Crystal; Symmetry; System; Functional; Volume [Å³ per atom]; lab value
HfSnO4; Cmmm; -; PBEsol; 12.5; -
half-Heusler NbCoSb; F-43m; +2.4% biaxial strain in the (001) plane; LDA; 17.2; -
NiPtSi; F-43m; -; MACE-MPA-0 (machine-learned potential); 14.8; -
Pb4TeSe3; Pm-3m; -2.4% uniaxial strain along [111]; GFN1-xTB (tight binding); 27.1; -
Co2NdGe; Pnma; -; PBE; 16.8; -
SnHg4SeTe4; R3m; -; PET-OMAD-S (machine-learned potential); 26.7; -
B1 LiH; -; +3% uniaxial strain along [110]; r2SCAN; 8.2; unstrained LiH (Fm-3m): volume = 8.16 Å³/atom (diffraction)
ZnAu2GeS4; I-42m; at 3 GPa; PBE; 21.0; -
ScLaB2O6; R-3; -; MACE-MPA-0 (machine-learned potential); 12.0; -
GaInPSb; P3m1; +0.5% biaxial strain in the (0001) plane; r²SCAN+D3(BJ); 27.0; -
HfSSe; P3m1; -; rev-vdW-DF2; 23.2; -
beta-quartz GeO2; P6_222; at 12 GPa; optB88-vdW; 14.2; GeO2 (P42/mnm) at ambient pressure: volume = 9.21 Å³/atom (diffraction)
TiGe2; Immm; -; r²SCAN+D3(BJ); 15.7; TiGe2 (Fddd): volume = 15.97 Å³/atom (diffraction)
Pb2SbCl; P3m1; -; PET-MAD-S 1.6 (machine-learned potential); 37.0; -
Ti3ZrSe8; C222; -; GFN1-xTB (tight binding); 22.9; -
Hf4S5Se3; Cm; -; MACE-MPA-0 (machine-learned potential); 24.5; -
CrCdSr3O6; R-3c; -; PBE+U; 14.3; -
SnGeSi2O8; Imm2; -; r2SCAN; 9.3; -
Ge2SiN4; Cc; -1.2% biaxial strain in the (001) plane; PET-OMAD-S+D3(BJ) (machine-learned potential); 10.4; -
MnMgSeTe; Pm; +2% uniaxial strain along [001]; PBEsol; 22.2; -
MoW; Pmm2; +1.2% uniaxial strain along [010]; PBEsol; 15.6; -
Fe2GdSb2; I4/mmm; -; PBE; 21.1; -
cubic GaMo4Se8; -; -; PBEsol; 20.0; volume = 20.20 Å³/atom (100 K, diffraction)
Sb2S3; R-3m; -; SevenNet-0+D3(BJ) (machine-learned potential); 23.6; Sb2S3 (Pnma): volume = 24.33 Å³/atom (225 K, diffraction)